| crystal | space group | case | expt. | method | remark | result |
|---|---|---|---|---|---|---|
| cubic Sc2O3 | Ia-3 | +3.38% shear strain between [001] and [110] | - | r2SCAN | - | average electron effective mass 1.17 m₀ |
| Cs2TlBiBr6 | Fm-3m | -2.4% biaxial strain in the (001) plane | - | PBE | - | volume per atom 42.4 Å³/atom |
| In2PAs | P3m1 | -0.5% uniaxial strain along [0001] | - | GW (G0W0@PBE) | - | calculated electronic band gap 0.62 eV |
| tetragonal PbTiO$_3$ | P4mm, no. 99 | under biaxial strain of -1.2% in the (110) plane | unstrained PbTiO3 (P4mm): volume 12.63 Å³/atom (diffraction) | PET-MAD-S 1.6 (machine-learned potential) | doubtful: it relaxed to a cell whose proportions differ from the given one's by over 8% | volume per atom 12.8 Å³/atom |
| ordered Ge$_{0.5}$Si$_{0.5}$O$_2$ | C2, no. 5 | - | - | PBE | - | volume per atom 15.9 Å³/atom |
| HfTi$_2$GeO$_8$ | Pmm2, no. 25 | - | - | revTPSS | - | calculated electronic band gap 2.13 eV |
| Ba$_3$GaPO$_7$ | P6$_3$mc, no. 186 | - | - | SevenNet-0 (machine-learned potential) | - | formation energy from the elements -2.63 eV atom⁻¹ |
| ZrNi$_4$Zn | F-43m, no. 216 | under uniaxial strain of +1.6% in the [001] direction | - | PW91 | - | density of states within about 0.2 eV of the Fermi energy 0.614 states/eV per atom |
| Al$_2$O$_3$ | R-3, no. 148 | under biaxial strain of +0.8% in the (0001) plane | unstrained Al2O3 (R-3c): volume 8.50 Å³/atom (diffraction) | PET-OMat-S+D3(BJ) (machine-learned potential) | - | volume per atom 9.1 Å³/atom |
| SnBiSbSe4 | R3m | - | - | LDA | - | bulk modulus 50 GPa |
| AlGaO$_3$ | R3c, no. 161 | under biaxial strain of -1% in the (11-20) plane | - | PBEsol | - | a-axis lattice constant 4.862 Å; unit-cell parameter c 13.07 Å; density 5.343 g cm⁻³; mean nearest-neighbour distance 1.875 Å; shortest Ga–neighbor distance in the first coordination shell 1.902 Å; largest Ga–ligand distance in the first coordination shell 2.101 Å |
| Ge$_2$CO$_2$ | I-4m2, no. 119 | under biaxial strain of -0.5% in the (001) plane | - | SevenNet-l3i5+D3(BJ) (machine-learned potential) | doubtful: it relaxed to a cell whose proportions differ from the given one's by over 8% | volume per atom 13.3 Å³/atom |
| ordered Mg$_{0.5}$Zn$_{0.5}$O | Cmmm, no. 65 | - | - | PBE | - | largest O–ligand distance in the first coordination shell 2.032 Å |
| ordered ZnS$_{0.6}$Se$_{0.4}$ | R3m, no. 160 | - | - | r2SCAN | - | calculated electronic band gap 1.93 eV |
| Re3Fe3Pt2 | Amm2 | - | - | WC | - | total magnetic moment per atom 0.47 μ_B/atom |
| ordered Ga$_{0.5}$Al$_{0.5}$As$_{0.5}$Sb$_{0.5}$ | P3m1, no. 156 | - | - | PET-MAD-S 1.6 (machine-learned potential) | - | volume per atom 26.1 Å³/atom |
| CuInCr4S8 | F-43m | - | ordered moment 2.54 μB (A-site ordered spinel (breathing pyrochlore), for Cr, 2 K, powder neutron diffraction) | vdW-DF-cx | - | largest on-site spin moment 3.028 μB |
| Zr$_3$NbTi$_4$Si$_8$ | Pmm2, no. 25 | - | - | PBE | - | a-axis lattice constant 3.739 Å; unit-cell edge length b 7.641 Å; unit-cell parameter c 9.010 Å; density 5.050 g cm⁻³; mean nearest-neighbour distance 2.644 Å; shortest Ti–neighbor distance in the first coordination shell 2.592 Å |
| Mn$_4$FeNiB$_4$ | C2/m, no. 12 | at the lattice parameters of W$_4$FeNiB$_4$ | - | PBEsol | - | mean nearest-neighbour distance 2.044 Å; average distance from the Mn site to its 15 nearest neighbors 2.609 Å |
| Li$_6$SiWS$_8$ | P-42m, no. 111 | - | - | PBE | - | bulk modulus 10 GPa |
| ordered Mg$_{0.5}$Zn$_{0.5}$Co$_2$O$_4$ | F-43m, no. 216 | - | - | PBEsol+U | - | harmonic average of the effective mass of holes over crystal directions 3.200 m₀ |
| CuZr | Cm | - | - | PBE | - | density of states within about 0.2 eV of the Fermi energy 1.056 states/eV per atom |
| Li$_3$N | P6/mmm, no. 191 | under biaxial strain of +2% in the (0001) plane | - | PBE | - | out-of-plane strain normal to (0001) -0.198 % |
| wurtzite AlSb | - | biaxially strained by +1.5% in the (0001) plane, cell otherwise fixed | unstrained AlSb (F-43m): band gap 1.6 eV (300 K) | PBEsol | - | calculated electronic band gap 0.78 eV |